[DFT-HSE06] Cu2ZnSiSe3S (Pc): E_f = -0.6 eV atom⁻¹
[HSE06 with spin-orbit coupling where it matters, at 300 K] SrCrO4 (P21/c): electron density-of-states effective mass (HSE06) = 19.47 m_e
[DFT-r2SCAN] (011̄8)-oriented rhombohedral K₃MnCrO₈ surface (#160), spin-paired calculation (remark: may be polar): surface energy = 0.3 J/m^2
[r2SCAN+rVV10] (101̄)-oriented monoclinic BiSc₃S₆ surface (#11): surface energy = 0.6 J/m^2
[an estimate of Ce³⁺'s light (PBEsol ΔSCF and a learned potential's force constants, scaled to measurement)] tetragonal Cs₃Sr₂H₇ (#139): estimated Ce³⁺ 5d→4f emission energy = 2.23 eV
[r2SCAN+U] monoclinic Sr₈Mn₃N₈ (#12): G = 35 GPa, Young's modulus (Y) = 88 GPa
[r2SCAN+rVV10] orthorhombic BiInS₃ (#62): calculated minimum direct band gap = 1.88 eV [observed: BiInS3 (Pnma): band gap = 1.3 eV (film, 500 nm, optical absorption)]
[the study of a defect (r2SCAN, against HSE06's band edges)] rhombohedral Sr₃MoO₆ (#148), silver replacing strontium: formation energy of the defect with the Fermi level at mid-gap, under growth conditions that favour it = 1.91 eV
[DFT-r2SCAN] cubic AgGaCr₄S₈ (#216): cell volume per atom = 18 Å³/atom
[r2SCAN+rVV10] orthorhombic Rb₃PaSe₄ (#65): hydrogenic acceptor ionization energy EA = 150.1 meV, hydrogenic acceptor radius = 4.4 Å, static dielectric constant for point-charge screening = 13.7
[DFT-r2SCAN] triclinic potassium metaarsenate (KAsO₃) (#2): D_calc = 3.06 g/cm^3, formation energy ΔEcp relative to the most competing phases = -20 meV atom⁻¹, cohesive energy Ec = 4.12 eV atom⁻¹
[r2SCAN+U] zircon-type yttrium chromate(V): calculated minimum direct band gap = 0.62 eV
[DFT-r2SCAN] (001)-oriented monoclinic Y₅Ir₂O₁₂ surface (#12): surface energy = 1.1 J/m^2
[DFT-r2SCAN] hexagonal La₂Pd₇Al₁₂ (#174): magnetization M = 0.0 μB/atom
[DFT-r2SCAN] (403̄)-oriented monoclinic Ba₆Sb₃O₂ surface (#12): ionization potential = 2.1 eV
[r2SCAN+rVV10] hexagonal RhTa₃S₆ (#182): cell volume per atom = 17 Å³/atom